compound	space group	system	functional	remark	result	observed
Cu2MgIn2S5	Cm	(71-2) surface	r2SCAN+rVV10	-	specific surface energy 0.7 J m⁻²	-
In16Ge15OsTe48	P31m	-	r2SCAN+rVV10	-	calculated bandgap energy 0.6 eV	-
Ba24O40Sn7Ti	I-4m2, no. 119	-	HSE06	-	ΔEf -2.4 eV atom⁻¹	-
CN2OScZr3	P4/mmm, no. 123	-	r2SCAN	-	magnetization M 0.0 Bohr magnetons per atom	-
BiHf2	I4/mmm, no. 139	-	r2SCAN+rVV10	-	magnetization M 0.0 Bohr magnetons per atom	-
In8As7NS32	I-4	-	HSEsol	-	magnetization M 0.0 Bohr magnetons per atom	-
Co2Ga4Mn	R-3m, no. 166	-	r2SCAN	-	ΔEf -0.2 eV atom⁻¹	-
Hf3N4Ta	Pm-3m, no. 221	-	r2SCAN	-	incompressibility 298 GPa	-
mixed-valence perovskite AuCsI3	-	-	r2SCAN	-	ion-clamped dielectric constant (r²SCAN) 11.81	-
C4H10ONBr	P2_1/c, no. 14	-	r2SCAN+rVV10	-	atomic volume 9 Å3/atom	volume = 9.24 Å³/atom (173 K, diffraction)
B2O6Tl2Zr	R-3m, no. 166	-	G0W0@r2SCAN	-	bandgap calculated with G0W0 5.50 eV	-
CCo2GeLa	Cmcm, no. 63	-	r2SCAN	-	modulus of rigidity 74 GPa; elastic modulus 186 GPa	-
Ag2CdO4	I41/amd	-	r2SCAN	-	ΔEf -0.3 eV atom⁻¹	-
FeSbS	P21/c	(11-1) surface, no spin	r2SCAN+rVV10	-	specific surface energy 1.4 J m⁻²	-
Al2As3Ga	Cc, no. 9	-	HSE06	-	atomic volume 23 Å3/atom	-
Cs2Ag2ZrTe4	C222	-	an optimally tuned hybrid with spin-orbit coupling	-	calculated bandgap energy 2.4 eV	-
Bi8Ir7O32Si	P1, no. 1	-	r2SCANh	the magnetic order is undecided	largest atomic magnetic moment 0.79 Bohr magnetons; magnetization 0.08 T	-
Hg3CdTe4	P-43m	-	HSEsol	-	atomic volume 34 Å3/atom	-
Cd3O2S	Cc, no. 9	-	r2SCAN+rVV10	-	ΔEf -1.0 eV atom⁻¹	-
B3Mo2NiW	Cmcm, no. 63	(001) slab, non-spin-polarized	r2SCAN	-	WF 4.7 eV	-
Cu2Se3Ti	C2/m, no. 12	-	HSE06	-	calculated direct gap Eg^dir 0.97 eV	-
Ca2V2O7 (calcium pyrovanadate)	P-1, no. 2	-	HSE06	-	calculated direct gap Eg^dir 4.58 eV	band gap = 2.67 eV (powder, UV-visible absorption edge)
N2ZnZr	I4_1/amd, no. 141	-	HSE06	-	calculated direct gap Eg^dir 2.50 eV; calculated SOC-corrected band gap 1.73 eV	-
In2MgSe2Te2	P-3m1, no. 164	-	HSE06+D3	-	atomic volume 29 Å3/atom	-